Crystal	Symmetry	Case	Method	Remark	Result	lab value
tetragonal S	I4/mmm	-	r²SCAN+rVV10	-	volume 22 Å³ per atom	S (Fddd): volume 25.76 Å³/atom (298 K, diffraction)
VMoB3	Amm2	Amm2 order with 39% unlike pairs	DFT (r2SCAN)	-	density 6.765 g/cm³; mean distance to the nearest neighbour 1.970 Å; lattice constant a 6.057 Å; lattice constant b 3.110 Å; lattice constant c 18.70 Å	-
tetragonal manganese tin selenide (Mn₂SnSe₄)	I-42m	-	DFT (r2SCAN)	-	shear modulus (Hill average) 13.60 GPa; Young's modulus (Hill average) 35.10 GPa; largest spin moment on one atom 4.351 μB; Poisson's ratio (Hill average) 0.290; longitudinal speed of sound in a polycrystal 3.132 km/s	-
tetragonal K₂TeAt₆	I4/m	-	hybrid DFT (HSE06)	-	electron effective mass 0.43 electron masses	-
Ni2InCuSn4	P-3m1	on the lattice of Ni2PdCuSn4	hybrid DFT (HSE06)	-	density of states within about 0.2 eV of the Fermi level 0.332 states/eV per atom	-
monoclinic magnesium cadmium boride (MgCdB₄)	Cm	-	r²SCAN-L	doubtful: it includes the strain energy of another functional's geometry	formation energy 0.2 eV per atom	-
triclinic Ag₂CuPO₄	P1	uniaxial [001] strain of +0.8%	DFT (r2SCAN)	-	hole mass (harmonic mean over directions) 2.695 m_e; energy relative to the unstrained cell 0.075 meV/atom; uniaxial stress, positive in tension 0.455 GPa	-
monoclinic Ba₃Sr₃Pb₂SiGe₃	C2	-	SevenNet-0 (machine-learned potential)	-	formation energy -0.6 eV per atom	-
monoclinic Hf₄Zn₂Cd₅ intermetallic	P2/m	in the Hf₄Zn₂In₅ lattice	HISS	-	calculated band gap 0.0 eV	-
monoclinic VPdAu₆ intermetallic	C2/m	-	DFT (r2SCAN)	-	formation energy -0.1 eV per atom	-
C13H11Br2N2Sb	Cm	+0.8% biaxial strain in the (001) plane	GW (G0W0 from r²SCAN)	-	calculated band gap 4.2 eV	-
monoclinic hafnium vanadium carbide (Hf₅VC₆)	C2/m	-	OFR2	-	density of states within about 0.4 eV of the Fermi level 0.272 states/eV per atom	-
NiSbO2	C2221	spins ferromagnetic	DFT-PBEsol	-	density of states within about 0.4 eV of the Fermi level 0.235 states/eV per atom; spin polarisation near the Fermi level -62.96 %; largest spin moment on one atom 0.888 μB	-
TiV3Mn8	P-4m2	-	PET-OMat-S (machine-learned potential)	-	elastic constant C44 71.73 GPa; Poisson's ratio (Hill average) 0.365; longitudinal speed of sound in a polycrystal 6.166 km/s; transverse speed of sound in a polycrystal 2.843 km/s; elastic Debye temperature 416.1 K	-
monoclinic CoAu₃Cu intermetallic	C2/c	-	DFT-PBEsol	not the ground state	mean distance from the Co site to its 12 nearest neighbours 2.748 Å	-
B2 RhFe	Pm-3m	-	DFT-PBEsol	-	bulk modulus 225 GPa	-
Sn3TiSSe7	Cm	-	r²SCAN+SOC	doubtful: it includes the strain energy of another functional's geometry	formation energy -0.6 eV per atom	-
orthorhombic SnPSe	Pnna	ε_biax = -1% in the (001) plane	r²SCAN+rVV10	-	hole mass (harmonic mean over directions) 0.535 m_e; energy relative to the unstrained cell 1.438 meV/atom; mean in-plane stress, positive in tension -0.813 GPa	-
tetragonal silver aluminum selenide (AgAl₂Se₄)	P-42m	in the AgAl₂Te₄ lattice	hybrid DFT (HSE06)	-	density of states within about 0.2 eV of the Fermi level 0.780 states/eV per atom; shear modulus (Hill average) 8.62 GPa; Young's modulus (Hill average) 20.67 GPa; elastic constant C11 30.29 GPa; elastic constant C12 9.16 GPa; elastic constant C13 3.23 GPa	-
orthorhombic PtNi₅Al₆ intermetallic	Cmmm	-	DFT (r2SCAN)	-	formation energy -0.7 eV per atom	-
cubic Ta₃Os intermetallic	Pm-3n	-	DFT (LDA)	-	density of states within about 0.2 eV of the Fermi level 0.594 states/eV per atom	-
orthorhombic indium gallium aluminum nitride (InGa₃Al₂N₆)	C222	-	DFT (r2SCAN)	-	static dielectric constant 10	-
RbHgNO3Cl2	P63/mmc	on the lattice of CsHgNO3Cl2	hybrid DFT (HSE06)	-	calculated smallest direct gap 4.788 eV	-
C40 CrSi2	P6222	+1% uniaxial strain along [0001]	DFT (r2SCAN)	-	energy relative to the unstrained cell 1.423 meV/atom; uniaxial stress, positive in tension 3.910 GPa	-
tetragonal Ba₂Zn₂As₂O	I4/mmm	-	DFT (LDA)	doubtful: it includes the strain energy of another functional's geometry	formation energy -1.1 eV per atom	-
tetragonal tin mercury selenide (SnHg₃Se₄)	I4/mmm	-	DFT (r2SCAN)	-	formation energy -0.2 eV per atom	-
V2O5	C2/c	on the lattice of Ta2O5	DFT-PBEsol	-	electron effective mass 1.98 electron masses	-
orthorhombic W₂Pd₂AgAu intermetallic	Imma	under 12 GPa pressure	DFT (r2SCAN)	-	longest distance from Au to its first shell of neighbours 2.877 Å; change in volume -5.191 %	-
monoclinic sodium uranium oxide (Na₂UO₃)	C2/m	-	mBEEF	doubtful: the cell isn't fully relaxed	largest spin moment on one atom 2.019 μB	-
tetragonal lead nickel bismuth fluoride (PbNiBiF)	P4/nmm	-	DFT (LDA)	-	calculated band gap 0.0 eV	-
orthorhombic Nb₂Ni intermetallic	Fmmm	ordered Fmm2 structure	DFT-PBEsol	-	density of states within about 0.4 eV of the Fermi level 0.852 states/eV per atom; energy relative to the Fmmm order 0.001 meV/atom	-
Ta8Ru3In	P4/mmm	-	DFT-PBEsol	-	formation energy -0.1 eV per atom	-